| Formula | Symmetry | System | lab value | Functional | Remark | Result |
|---|---|---|---|---|---|---|
| (Lu$_{x}$In$_{1-x}$)$_{2}$Si$_{2}$O$_{7}$ (x = 0.35) | C2/m, monoclinic | random mixed crystal | - | DFT-r2SCAN | - | formation energy -2.85 eV per atom |
| c-Si | - | substitutional Ga dopant next to a Cr interstitial | - | DFT-r2SCAN | - | binding energy (positive if they attract) (Ga_Si(-1) + Cr_i(+1) → Ga_Si–Cr_i(0)) 0.58 eV |
| hexagonal BN | - | B-site Al next to a N vacancy defect | - | PBE0 | Al_B–v_N(-1) has rearranged away from the named sites | binding energy (positive if they attract) (Al_B(0) + v_N(-1) → Al_B–v_N(-1)) 3.42 eV |
| Ir$_{2}$BaSi$_{9}$ | C2/c, monoclinic | (001) slab, terminated by Si over 2 Si | - | DFT-r2SCAN | - | surface energy 1.39 J/m² |
| ZrO$_{2}$ | P4$_{2}$/nmc, tetragonal | Ru interstitial, optimal growth conditions for forming the defect | - | r2SCAN with HSE06 band edges | further charges may be stable | formation energy with Fermi level in mid gap 3.36 eV |
| Li$_{3}$SbS$_{3}$ | Pna2$_{1}$, orthorhombic | (100) slab, terminated by S over Li | - | DFT-r2SCAN | - | surface energy 0.28 J/m² |
| zinc-blende GaAs | F$\bar{4}$3m, cubic | As vacancy defect next to a H interstitial | - | DFT-HSE06 | v_As–H_i(-2) can rearrange into a lower defect; v_As–H_i can rearrange into a lower defect; v_As can rearrange into a lower defect | binding energy (positive if they attract) (Fermi level at the conduction band's bottom) 1.47 eV |
| TiZnF$_{6}$ | R$\bar{3}$, rhombohedral | - | - | r2SCAN with HSE06 band edges | only lower bounds | p type limit above valence band 0.99 eV |
| CuB2O4 | I-42d | - | volume 8.82 Å³/atom (diffraction) | DFT-r2SCAN | - | volume 8.8 Å³ per atom |
| InAgP$_{2}$Se$_{6}$ | P$\bar{3}$1c, trigonal | Se-site F | - | DFT-HSE06 | - | transition level above valence band (+1/-1) 0.96 eV; transition level below conduction band (+1/-1) 0.49 eV |
| AuSrBaO$_{3}$ | C2/m, monoclinic | (001) slab, terminated by Ba over O | - | DFT-r2SCAN | - | tensile surface stress averaged over directions 0.6 N/m |
| Co2GaAl | P4/mmm | neutral Co vacancy, Co-rich | - | DFT-r2SCAN | - | formation energy 0.69 eV |
| ordered BaSe$_{0.8}$S$_{0.2}$ | Immm, orthorhombic | S-site N, optimal growth conditions for forming the defect | - | r2SCAN+rVV10 with HSE06 band edges | - | formation energy with Fermi level in mid gap 1.59 eV |
| Mn2CoIn | Imm2 | (011) surface, ending in In over Co | - | DFT-r2SCAN | - | work function 4.24 eV |
| layered perovskite In$_{2}$La$_{2}$BaO$_{7}$ | - | Ba-site K, optimal growth conditions for forming the defect | - | r2SCAN with HSE06 band edges | further charges may be stable | formation energy with Fermi level in mid gap -0.01 eV |
| Ba2YTaO6 | I4/m | Zr on Y's site | - | r2SCAN with HSE06 band edges | further charges may be stable | transition level above valence band (+1/0) 5.05 eV; transition level below conduction band (+1/0) 0.01 eV |
| TmPd2Si2 | #139 | (101) slab, terminated by half a plane of Tm, with Pd beneath | - | DFT-r2SCAN | - | outer atoms move out from slab middle (Tm) -0.41 Å |
| baddeleyite-type HfO$_{2}$ | - | O-site N next to a H interstitial | - | PBE0 | the host may rearrange around N_O–H_i(+5); N_O–H_i(+5) may not be converged | binding energy (positive if they attract) (N_O(+4) + H_i(+1) → N_O–H_i(+5)) -0.64 eV |
| NbLi$_{5}$O$_{5}$ | C2/m, monoclinic | (010) slab, terminated by NbLi5O5 over NbLi5O5, from the bulk band edges | - | DFT-HSE06 | - | electron affinity 1.86 eV |
| Cr2AlC MAX phase | P63/mmc | (10-10) surface, ending in Al (out of Cr2Al) over 2 Cr (out of Cr2Al), 2 C, Cr2Al, Cr2Al and 2 C | - | DFT-r2SCAN | - | work function 4.51 eV |
| BaAgSF | P4/nmm | S on F's site | - | r2SCAN with HSE06 band edges | further charges may be stable | transition level above valence band (0/-1) 0.75 eV; transition level below conduction band (0/-1) 1.77 eV |
| ordered Ba$_{0.2}$Sr$_{0.8}$O | C2/m, monoclinic | neutral Ba vacancy defect, barium-rich environment | - | DFT-r2SCAN | - | unrelaxed formation energy 8.83 eV |
| molybdenite (MoS$_{2}$) | P6$_{3}$/mmc, hexagonal | S-site C next to Mo-site Re | - | DFT-HSE06 | the donor level of Re_Mo is probably too deep | binding energy (positive if they attract) (C_S(0) + Re_Mo(+1) → C_S–Re_Mo(+1)) 0.19 eV; binding energy (positive if they attract) (C_S(-1) + Re_Mo(+1) → C_S–Re_Mo(0)) 0.71 eV; binding energy (positive if they attract) (C_S(-1) + Re_Mo(0) → C_S–Re_Mo(-1)) 0.80 eV |
| GeTe$_{2}$O$_{6}$ | P2$_{1}$/c, monoclinic | Te vacancy defect | - | r2SCAN with HSE06 band edges | - | emission width at 300 K (electron capture at charge 0) 0.86 eV |
| PtMg$_{2}$ | I4/mcm, tetragonal | dilute limit of Mn doping | - | DFT-r2SCAN | it replaces Mg | heat of solution at saturation 0.35 eV; change of volume -3.7 Å³ per solute atom; solute moment 4.2 μB |
| orthorhombic SnPd$_{2}$ | - | (100) slab, terminated by Pd over Pd and Sn | - | DFT-r2SCAN | - | work function 4.49 eV |
| Sr$_{2}$GeO$_{4}$ | P2$_{1}$/c, monoclinic | Ge-site vanadium, optimal growth conditions for forming the defect | - | r2SCAN with HSE06 band edges | - | formation energy with Fermi level in mid gap -0.80 eV |
| TaV2O6 | P42/mnm | (100) surface, ending in 3 O over TaV2 | - | DFT-r2SCAN | - | moment within spheres of topmost atoms (V) 0.86 μB |
| zircon-type VScO$_{4}$ | I4$_{1}$/amd, tetragonal | (110) slab, terminated by 2 O over ScV | - | DFT-r2SCAN | - | filled surface states above valence top 0.14 eV; tensile surface stress averaged over directions 1.5 N/m |
| Y$_{5}$Sb$_{4}$S | I4/m, tetragonal | (001) slab, terminated by Y$_{5}$Sb$_{4}$S over Y$_{5}$Sb$_{4}$S | - | r2SCAN+rVV10 | - | surface energy 0.70 J/m² |
| RuNb$_{2}$B$_{2}$ | P4/mnc, tetragonal | (101) slab, terminated by B over Nb | - | DFT-r2SCAN | - | tensile surface stress averaged over directions 3.1 N/m |
| IrSmSb | Pnma, orthorhombic | (100) slab, terminated by Sm over Sb | - | DFT-r2SCAN | - | surface energy 1.16 J/m² |